Calculated properties

[r2SCAN+rVV10] tetragonal Br5Rb in #139: magnetic moment = 0.00 μB per atom
[DFT-r2SCAN] monoclinic Sc5Cl8 (pentascandium octachloride) in #12: theoretical electronic band gap = 0.00 eV
[DFT-r2SCAN] tetragonal Ga4LuV2 in #139: formation energy with respect to competing phases = -53 meV per atom, electronic DOS g(E_F) = 0.43 per eV per atom
[DFT-r2SCAN] tetragonal MnS2Sn in #129: magnetic moment = 0.00 μB per atom
[r2SCAN+rVV10] rhombohedral RbCaCl3 (rubidium calcium chloride) in #167: volume per atom = 29.7 Å³/atom
[DFT-HSE06] orthorhombic Bi3Br2LiO4 in #38: theoretical electronic band gap = 3.27 eV
[DFT-r2SCAN] hexagonal Cu4LaZn in #187: enthalpy of formation = -0.17 eV per atom
[r2SCAN+U+rVV10] monoclinic Cl6MnRb2Ti in #12: volumetric mass density = 3.09 g cm⁻³
[the learned potential PET-OMATPES, at its own relaxed structure and not DFT's] PaMnH7 in Amm2: equilibrium volume predicted by a machine-learned interatomic potential = 7.15 Å³/atom, E_f (MLIP energies, MLIP-relaxed geometries) = -0.171 eV per atom, MLIP energy above competing phases (MLIP-relaxed structures) = 79 meV per atom
[DFT-r2SCAN] tetragonal As2CoLa in #129, non-spin-polarized: theoretical electronic band gap = 0.00 eV
[r2SCAN+U+rVV10 fit to orders, Monte Carlo] ZnFeOCl3 in Pmm2, transition: Néel: T_N (fit to magnetic configurations) = 76 K
[DFT-r2SCAN] tetragonal Hf2Ni2Os3Ti3 in #99: magnetic moment = 0.00 μB per atom
[r2SCAN+rVV10] tetragonal BrFSn in #129: volume per atom = 21.3 Å³/atom
[DFT-r2SCAN] LaCmO3 in P3m1: enthalpy of formation = -3.59 eV per atom
[r2SCAN+D4] orthorhombic NOI (nitrosyl iodide) in #26: volumetric mass density = 2.46 g cm⁻³, formation energy with respect to competing phases = 414 meV per atom
[DFT-PBE] trigonal FeCr2S4 (iron chromium sulfide) in #164: volume per atom = 17.5 Å³/atom [expt.: FeCr2S4 (Fd-3m): volume = 17.83 Å³/atom (diffraction)]
[DFT-HSE06] rhombohedral AuC2CsN2 in #166: theoretical direct band gap = 3.97 eV
[DD-r2SCANH with spin-orbit coupling] orthorhombic Li2MgSe4Si in #33: lowest direct band-to-band transition energy minus band gap in DD-r2SCANH = 0.00 eV
[r2SCAN+rVV10] RbInSe2 in I-4m2: enthalpy of formation = -1.08 eV per atom
[DFT-r2SCAN] Nb2MoGe2 in P4/mbm, no spin: enthalpy of formation = -0.33 eV per atom
[DFT-r2SCAN] cubic Au2InNa in #225: volumetric mass density = 11.36 g cm⁻³, formation energy with respect to competing phases = 68 meV per atom, energy of cohesion = 2.88 eV per atom, electronic DOS g(E_F) = 0.29 per eV per atom
[DFT-HSE06] monoclinic manganese metavanadate: theoretical electronic band gap = 1.98 eV [expt.: band gap = 1.31 eV (powder, diffuse reflectance)]
[DFT-r2SCAN] orthorhombic Cs2Mn3S4 in #72: volume per atom = 26.5 Å³/atom [expt.: volume = 26.86 Å³/atom (diffraction)]
[DFT-r2SCAN] SrCaHf2O6 in I-42m: volumetric mass density = 7.26 g cm⁻³, formation energy with respect to competing phases = 36 meV per atom, energy of cohesion = 6.98 eV per atom
[PBEsol+DMFT at 600 K with a fixed double counting, paramagnetic] tellurohauchecornite (BiNi9S8Te): energy gap from paramagnetic DMFT = 0.0 eV, m*/m_band (DMFT) = 1.4, γ_DMFT per f.u. = 36.9 mJ/(mol K²), largest equal-time local moment along one axis in DMFT = 1.05 μ_B, DMFT long-time local moment along one axis in the paramagnetic state, maximum over sites = 0.2 μ_B
[DFT-HSE06] monoclinic CoFe3O6 in #8: theoretical electronic band gap = 2.65 eV
[r2SCAN+rVV10] monoclinic BrPd2S3 in #12: magnetic moment = 0.00 μB per atom
[r2SCAN+rVV10] Ba2SnTe3 in Pmn21: magnetic moment = 0.00 μB per atom
[DFT-r2SCAN] Ni5Al3 in Cmmm: magnetic moment = 0.00 μB per atom
[DFT-r2SCAN] monoclinic ordered Rb0.5Li0.5PO3 in #5: volume per atom = 14.5 Å³/atom [expt.: Rb0.5Li0.5PO3 (Fdd2): volume = 14.33 Å³/atom (296 K, diffraction)]
[DFT-r2SCAN] orthorhombic FeMnS3Tl in #40: enthalpy of formation = -0.67 eV per atom
[DFT-HSE06] monoclinic AuITe in #14: theoretical electronic band gap = 1.44 eV [expt.: optical gap = 0.9 eV (approximate value, spectral reflectance)]